First-principles data

Within DFT (PBE), orthorhombic platinum gallium antimonide Pt$_{5}$GaSb$_{2}$ (space group Pbam) (NSP calculation) is found to have a formation energy of -0.28 eV/atom.

monoclinic PbHSI (space group C2/m) was studied in optB86b-vdW, where its formation energy equals -0.43 eV/atom.

hexagonal intermetallic Y$_{2}$Os$_{3}$Pt (space group P6$_{3}$/mmc) (NSP calculation) was studied in DFT (PBE), where its formation energy equals -0.48 eV/atom.

LaIr3B2 (space group P6/mmm) was studied in DFT (PBEsol), where its formation energy equals -0.65 eV/atom.

rhombohedral RbCN (space group R3m) was studied in r2SCAN meta-GGA, where its formation energy equals -0.36 eV/atom. In the lab, RbCN (Fm-3m) shows a formation enthalpy of -117 kJ/mol (298.15 K).

tetragonal intermetallic VMnCoAl (space group P4$_{2}$/mmc) was studied in DFT (PBE), where its formation energy equals -0.38 eV/atom.

Within r2SCAN meta-GGA, cubic zinc cobalt oxide ZnCo$_{4}$O$_{8}$ (space group F-43m) is found to have a formation energy of -1.27 eV/atom.

rhombohedral Li$_{2}$TiTeO$_{6}$ (space group R3) was studied in r2SCANh, where its formation energy equals -2.19 eV/atom.

Within r2SCAN meta-GGA, hexagonal intermetallic HfPdAl (space group P-62m) is found to have a formation energy of -0.77 eV/atom.

Within r2SCANh, GaN (space group P3m1) is found to have a formation energy of -0.67 eV/atom. In the lab, GaN (P63mc) shows a formation enthalpy of -100 kJ/mol.

orthorhombic TlOF (space group Pnma) was studied in r2SCAN meta-GGA, where its formation energy equals -1.40 eV/atom.

LuAg4 (space group I4/m) was studied in DFT (PBE), where its formation energy equals -0.22 eV/atom.

rhombohedral strontium iron oxide Sr$_{3}$Fe$_{2}$O$_{8}$ (space group R-3m) was studied in r2SCAN meta-GGA, where its formation energy equals -2.18 eV/atom.

FeCo7 (space group Fm-3m) was studied in r2SCAN meta-GGA, where its formation energy equals -0.01 eV/atom.

Within r2SCAN+U, orthorhombic bismuth cobalt iron oxide Bi$_{2}$CoFeO$_{6}$ (space group Pmn2$_{1}$) is found to have a formation energy of -1.40 eV/atom.

Mg5Ag8 (space group I4/m) was studied in r2SCAN meta-GGA, where its formation energy equals -0.13 eV/atom.